Computed values

| compound | space group | case | expt. | theory | remark | result |
|---|---|---|---|---|---|---|
| orthorhombic selenium (Se) | C222₁ | -3% uniaxial strain along [010], other dimensions held | - | LDA | doubtful: it relaxed to a cell whose proportions differ from the given one's by over 8% | energy relative to the unstrained cell 4.722 meV/atom; uniaxial stress, positive in tension -1.812 GPa |
| PdRuF6 | P3 | - | - | PBEsol | - | energy of formation -1.46 eV/atom |
| trigonal Mo₄ZrS₁₀ | P3̄m1 | - | - | HSE06 | doubtful: it includes the strain energy of another functional's geometry | energy of formation -0.71 eV/atom |
| tetragonal Pt₃Ni₅ | I4̄m2 | - | - | MACE-MPA-0 (machine-learned potential) | - | volume 12.9 Å³/atom |
| trigonal BaLuP₂O₈ | P3̄m1 | at 2 GPa | - | r²SCAN | - | volume 15.2 Å³/atom |
| Sc3IrRhGa | I4/mmm | - | - | GAM | - | energy of formation -0.77 eV/atom |
| cubic Ti₄Ru₈SnGe₃ | Pm3̄m | - | - | PET-OMat-S (machine-learned potential) | - | energy of formation -0.64 eV/atom |
| hexagonal HfTiAsP | P6₃mc | - | - | HSE06 | - | volume 17.3 Å³/atom |
| RuInF6 | R-3m | - | - | HISS | not the ground state | calculated band gap 2.28 eV |
| tetragonal CoPd₇ | I4/mmm | - | - | LDA | - | calculated band gap 0.00 eV |
| rhombohedral RbIn₂TiCl₆ | R3 | - | - | r²SCAN | - | net moment 0.10 μB/atom |
| Na4UO5 | I4/m | - | formation enthalpy = -2457 kJ/mol (298.15 K, assessed value quoted from a thermodynamic review) | SOGGA11 | - | energy of formation -1.95 eV/atom |
| rhombohedral Cs₂K₂HgSb₂ | R3̄m | - | - | PBEsol | without LO-TO splitting | top optical phonon 190 cm-1 |
| tetragonal ZrCuGe | P4/nmm | - | - | N12 | - | reflectance at 589 nm 49.92 %; refractive index at 589 nm 3.624; extinction coefficient at 589 nm 2.750; refractive index at 193 nm 2.129; extinction coefficient at 193 nm 2.465 |
| Cd3Zn2Se2Te3 | R3m | +6.75% shear strain between [1-100] and [0001] | - | HSE06 | - | calculated band gap 1.18 eV |
| cubic cadmium telluride (CdTe) | Pm3̄m | - | CdTe (F-43m): volume = 34.01 Å³/atom (diffraction) | PBEsol | - | volume 25.2 Å³/atom |